DFT results

[HSE06] thoreaulite (Ta2SnO6), biaxial ε∥ = -1.5%, (010) plane: volume = 13 A^3/atom; vs experiment: unstrained Ta2SnO6 (Cc): volume 12.85 Å³/atom (diffraction)